Computed values

YLuO3 (P3m1, #156), using the LaLuO3 cell parameters by MS2 → computed band gap 4.05 eV
SnSi3Ge4 (Pmm2), -1.5% biaxial strain in the (001) plane by GGA-PBEsol (remark: doubtful: the gap is so narrow that the bands may be crossed or inverted) → computed band gap 0.14 eV
Ir2Se3 (Pbcn, #60), biaxially strained by -1.5% in the (001) plane by PBE0@PBE → computed band gap 1.72 eV
ZrTaC2 (P2/m, #10) by GGA-PBE → computed band gap 0.00 eV
W4S3O5, atomically thin sheet by GGA-PBE → computed band gap 1.46 eV
CaMnS3 (P63mc), on the lattice of SrMnS3 by r²SCAN → computed band gap 0.00 eV
Y3Au3Sb4 (I-43d, #220) by GGA-PBEsol → computed band gap 0.60 eV
Ti6BiSb (P-6m2, #187) by GGA-PBE → computed band gap 0.00 eV
SnO2 (P4_2/nmc, #137), using the ZrO2 cell parameters by GW (G0W0@PBE) → computed band gap 1.86 eV [experiment: unstrained SnO2 (P42/mnm): band gap = 3.6 eV (300 K, optical)]
YScGaN3 (P3m1) by HSE → computed band gap 1.83 eV
cubic GeTe (Fm-3m) by r²SCAN → computed band gap 0.15 eV [experiment: GeTe (distorted rock salt, R3m): band gap = 0.6 eV]
Cu3V2Sb4 (P6_3/mmc, #194), -2.25% uniaxial deformation along [1-100] by rSCAN → computed band gap 0.00 eV
MgZnO2 (P3m1, #156), -0.5% uniaxial deformation along [1-100] by HSE06@PBE → computed band gap 3.46 eV [experiment: MgZnO2 (alloy, P63mc): band gap = 4.5 eV (film)]
PdSe2 (Pa-3, #205) by LAK → computed band gap 0.00 eV [experiment: PdSe2 (Pbca): band gap = 0.4 eV (thermal gap)]
GaAlPAs (P3m1, #156), (0001) in-plane biaxial strain of +1%, no out-of-plane cell relaxation by HSE06@PBE → computed band gap 1.83 eV
Ho2O2S (P-3m1, #164) by GGA-PBEsol → computed band gap 0.20 eV
In2GaP3 (Cm), Cm order by PBE0 → computed band gap 2.40 eV
BaSrZr2O6 (Fm-3m), +1.6% biaxial strain in the (111) plane, other dimensions held by HSE06@PBE → computed band gap 4.97 eV
MgHgSeTe (Pmm2, #25) by r²SCAN → computed band gap 0.73 eV
NaLiTaNbO6 (C2, #5), -1.5% uniaxial deformation along [001] by HSE06@PBE → computed band gap 5.83 eV
InGaSe2 (R3m), +1.5% uniaxial strain along [1-100] by PBE0@PBE (remark: doubtful: a single step from semilocal orbitals may not be sound here) → computed band gap 1.39 eV
Cs2Na2OBr2 (I4/mmm, #139), using the Rb2Na2OBr2 cell parameters by LDA → computed band gap 0.27 eV
3R-TaS2 by r²SCAN+D3(BJ) → computed band gap 0.00 eV
NbWS2Se2, atomically thin sheet, uniaxially strained by +1% along a shortest lattice vector by LDA → computed band gap 0.00 eV